DFT results

SrCaMg4Al2Sn2 (Amm2) by BEEF-vdW -> volume 26.4 Å³/atom
Zn2SSe (P-4m2), (001) biaxial strain, ε = +0.8% by optB88-vdW -> volume 22.1 Å³/atom
Hf2BC (Amm2) by DFT (r2SCAN) -> volume 12.1 Å³/atom
Na3ReO4 (I-42m) by MACE-MPA-0 (machine-learned potential) -> volume 14.7 Å³/atom
YZr3Co6Al2 (R3m) by r2SCAN+rVV10 -> volume 14.4 Å³/atom
BaSrN2Cl (P-1) by DFT-PBEsol -> volume 20.9 Å³/atom
FrCs4HBr4 (I4/m), uniaxial strain ε = -1.5% along [100] by PET-MAD-S 1.6 (machine-learned potential) -> volume 46.5 Å³/atom
A15 Cr3Si, (111) biaxial strain, ε = -3% by hybrid DFT (HSE06) -> volume 10.6 Å³/atom [observed: unstrained Cr3Si (Pm-3n): volume 11.81 Å³/atom (diffraction)]
Mn2OsAl3 (P4/mmm) by DFT-PBEsol -> volume 12.9 Å³/atom
magnesite (MgCO3) (R-3c), under an applied pressure of 5 GPa by DFT-PBEsol -> volume 8.9 Å³/atom [observed: MgCO3 (R-3c) at ambient pressure: volume 9.32 Å³/atom (diffraction)]
ScBiO3 (Cc), +1.5% biaxial strain in the (001) plane by DFT-PBEsol -> volume 13.8 Å³/atom [observed: unstrained ScBiO3 (C2): volume 13.73 Å³/atom (diffraction)]
TaIrZn (Imm2) by DFT-PBEsol -> volume 14.9 Å³/atom
Ba2LuSbO6 (Fm-3m) by revTPSS -> volume 14.4 Å³/atom
ScNb2Mg (P4/mmm) by DFT-PBEsol -> volume 18.9 Å³/atom
Cs3O4F (I4/mmm) by HSEsol -> volume 23.0 Å³/atom
TaTe2H (R3m) by optB88-vdW -> volume 21.3 Å³/atom